Simulation summary

Calculations on ordered Mg0.8Zn0.2S0.4Te0.2Se0.4 in Cm with PBEsol yield a static relative permittivity of 8.
With r2SCAN, we obtain for ordered YSc0.5In0.5N2 in P4/mmm a heat of formation of -1.5 eV atom⁻¹.
Calculations on SrTiN2 in R-3m with PET-OMAD-S (machine-learned potential) yield a V/N of 12 Å³ per atom.
With PBEsol, we obtain for TiV2 in Cmmm a density of electronic states g(E) within roughly 0.2 eV on either side of the Fermi level of 1.491 states/eV per atom, a Hill shear modulus of 47.96 GPa, an aggregate Young's modulus Y (VRH) of 130.7 GPa, a νH of 0.363, a polycrystalline longitudinal elastic wave velocity vl of 6.162 km s⁻¹ and a speed of sound (shear waves, polycrystal) of 2.860 km s⁻¹.
Calculations on Mg2Pt in I4/mcm with WC yield a computed energy gap of 0.0 eV.
With r2SCAN, we obtain for Zr2TiVN4 in P3m1 (in the Zr2TiNbN4 lattice) an average distance from each atom to its closest neighbor of 2.209 Å and a mean bond length between the V site and its 6 nearest neighbours of 2.166 Å.
Calculations on ScPS2 in C2/c with OFR2 yield a computed energy gap of 0.0 eV.
Experimentally, unstrained TaNO (P21/c) has an optical gap of 2.4 eV (at an unstated temperature, by diffuse reflectance). With LDA, we obtain for beta-TaNO (under biaxial strain of +2% in the (001) plane) a computed energy gap of 1.7 eV.
With LDA, we obtain for GaAl2Ge in R3m a computed energy gap of 0.0 eV.
Calculations on TaPt in Cmcm (-3% biaxial strain in the (010) plane) with r²SCAN+SOC yield a V/N of 16 Å³ per atom.
Calculations on IrNiGeSi in Pmc21 with PBEsol yield a heat of formation of -0.5 eV atom⁻¹.
Calculations on Ti3RuZnCd in I4/mmm with HSE06 yield a heat of formation of -0.3 eV atom⁻¹.
With PET-MAD-S 1.6+D3(BJ) (machine-learned potential), we obtain for MgCdZn2S4 in P-42m a stiffness matrix element C44 of 34.22 GPa, a νH of 0.343, a polycrystalline longitudinal elastic wave velocity vl of 5.139 km s⁻¹, a speed of sound (shear waves, polycrystal) of 2.513 km s⁻¹ and a Debye characteristic temperature from elastic data of 303.0 K.
With PBEsol, we obtain for TaWMo2C4 in P3m1 a V/N of 10 Å³ per atom.
Calculations on CoIr2 in P-3m1 with PBEsol+DMFT yield a maximum long-time d-shell magnetic moment in the paramagnetic phase of 0.657 μ_B, a maximum short-time (τ = 0) d-shell moment of 1.606 μ_B and a quasiparticle mass renormalization of 1.602.
Calculations on ordered In0.25Ga0.5Al0.25Sb in I-4 (under uniaxial strain of +1% in the [110] direction) with r2SCAN yield a computed direct gap Eg,dir of 0.620 eV.